{"formula": "trigonal TiSn₃S₂Se₆", "sg": "P3m1", "case": "P = 4.5 GPa", "xc": "PBE+D3(BJ)", "average volume per atom [A^3/atom]": 22}
{"formula": "In3Al2P5", "sg": "Imm2", "xc": "DFT (PBEsol)", "average volume per atom [A^3/atom]": 23}
{"formula": "monoclinic Ga₃AlN₄", "sg": "Cm", "case": "-1.2% uniaxial strain parallel to [001]", "xc": "GFN1-xTB (tight binding)", "average volume per atom [A^3/atom]": 13}
{"formula": "monoclinic Pd₄SiGe₃", "sg": "Pm", "xc": "DFT (PBE)", "average volume per atom [A^3/atom]": 16}
{"formula": "PbZrO2Br2", "sg": "P4mm", "xc": "PBE+D3(BJ)", "average volume per atom [A^3/atom]": 20}
{"formula": "SiO2", "sg": "I-4", "case": "-1.5% biaxial strain in the (110) plane", "xc": "non-SCC DFTB (tight binding)", "average volume per atom [A^3/atom]": 14, "experimental value": "unstrained SiO2 (P3121): volume = 12.62 Å³/atom (diffraction)"}
{"formula": "rhombohedral nickel(II) bromide (NiBr₂)", "sg": "R-3m", "xc": "rev-vdW-DF2", "average volume per atom [A^3/atom]": 23, "experimental value": "volume = 24.21 Å³/atom (diffraction)"}
{"formula": "cubic iron palladium (FePd)", "sg": "Pm-3m", "xc": "MEAM (force field)", "remark": "not the ground state", "average volume per atom [A^3/atom]": 13}
{"formula": "Li4ReO4", "sg": "I4/m", "xc": "CHGNet 0.3.0 (machine-learned potential)", "remark": "doubtful: it relaxed to a cell whose proportions differ from the given one's by over 8%", "average volume per atom [A^3/atom]": 10}
{"formula": "monoclinic Cd₆S₃Se₂Te", "sg": "Cm", "case": "+0.5% uniaxial strain parallel to [100]", "xc": "DFT-LDA", "average volume per atom [A^3/atom]": 27}
{"formula": "monoclinic Nb₅VN₃", "sg": "Cm", "case": "ε_biax = -0.75% in the (001) plane", "xc": "PET-MAD-S 1.6 (machine-learned potential)", "average volume per atom [A^3/atom]": 13}
{"formula": "monoclinic SnGe₆SeTe₆", "sg": "Cm", "case": "+1.5% uniaxial strain parallel to [100]", "xc": "DFT (PBE)", "average volume per atom [A^3/atom]": 29}
{"formula": "monoclinic HfZr₂N₃", "sg": "P2/m", "case": "ε_biax = -1.5% in the (001) plane", "xc": "SevenNet-0 (machine-learned potential)", "average volume per atom [A^3/atom]": 12}
{"formula": "tetragonal TmCo₉Si₄", "sg": "I4/mcm", "xc": "DFT (PBE)", "average volume per atom [A^3/atom]": 12}
{"formula": "monoclinic Cr₂TiS₄", "sg": "C2/m", "case": "-1% uniaxial strain parallel to [001]", "xc": "SevenNet-0 (machine-learned potential)", "average volume per atom [A^3/atom]": 17}
{"formula": "monoclinic HfTa₂Nb₃C₆", "sg": "Cm", "case": "ε_biax = +1.5% in the (100) plane", "xc": "PET-MAD-S 1.6 (machine-learned potential)", "average volume per atom [A^3/atom]": 12}
{"formula": "orthorhombic Fe₃Ni₄Hg", "sg": "Pmmm", "case": "ε_biax = +1.6% in the (001) plane", "xc": "DFT (PBE)", "average volume per atom [A^3/atom]": 13}
{"formula": "hexagonal lithium nitride (Li₃N)", "sg": "P6/mmm", "case": "ε_biax = -1% in the (0001) plane", "xc": "DFT (PBEsol)", "average volume per atom [A^3/atom]": 11, "experimental value": "unstrained Li3N (P6/mmm): volume = 11.36 Å³/atom (diffraction)"}
{"formula": "hexagonal Hf₂Ti₂AlN₃", "sg": "P6₃/mmc", "case": "ε_biax = +1% in the (0001) plane", "xc": "r2SCAN meta-GGA", "average volume per atom [A^3/atom]": 13}
{"formula": "orthorhombic AgAuS", "sg": "Pnma", "xc": "PET-OMAD-S (machine-learned potential)", "average volume per atom [A^3/atom]": 20}
{"formula": "monoclinic Zn₄S₃O", "sg": "Cm", "case": "ε_biax = +1.2% in the (010) plane", "xc": "DFT (PBEsol)", "average volume per atom [A^3/atom]": 17}
{"formula": "rhombohedral TiCrC", "sg": "R3m", "xc": "DFT (PBEsol)", "average volume per atom [A^3/atom]": 11}
{"formula": "rhombohedral Ga₅P₃As₂", "sg": "R3m", "case": "+1% uniaxial strain parallel to [0001]", "xc": "DFT (PBEsol)", "average volume per atom [A^3/atom]": 21}
{"formula": "Al8P7Sb", "sg": "Cm", "xc": "DFT (PBE)", "average volume per atom [A^3/atom]": 22}
{"formula": "rhombohedral SnSi₄C₅", "sg": "R3m", "case": "ε_biax = +4.5% in the (0001) plane", "xc": "MACE-MPA-0+D3(BJ) (machine-learned potential)", "average volume per atom [A^3/atom]": 12}
{"formula": "triclinic Ba₂LaRuO₆", "sg": "P-1", "case": "-1% uniaxial strain parallel to [100]", "xc": "DFT (PBEsol)", "average volume per atom [A^3/atom]": 15, "experimental value": "unstrained Ba2LaRuO6 (P-1): volume = 15.59 Å³/atom (diffraction)"}
{"formula": "monoclinic W₃MoS₂Te₆", "sg": "Pm", "case": "P = 2 GPa", "xc": "PBE+D3(BJ)", "average volume per atom [A^3/atom]": 22}
{"formula": "trigonal Ga₅Al₃N₈", "sg": "P3m1", "case": "-0.5% uniaxial strain parallel to [1-100]", "xc": "PET-MAD-S 1.6 (machine-learned potential)", "average volume per atom [A^3/atom]": 11}
{"formula": "Fe5CoNi4", "sg": "C2/m", "xc": "DFT (PBE)", "average volume per atom [A^3/atom]": 11}
{"formula": "Mg3Zn2O5", "sg": "I4/mmm", "xc": "r2SCAN meta-GGA", "average volume per atom [A^3/atom]": 9}
{"formula": "L10 PdPt", "xc": "EAM (force field)", "average volume per atom [A^3/atom]": 15}
{"formula": "hexagonal HfNb₃N₄", "sg": "P-6m2", "case": "ε_biax = -0.75% in the (10-10) plane", "xc": "DFT (PBEsol)", "average volume per atom [A^3/atom]": 11}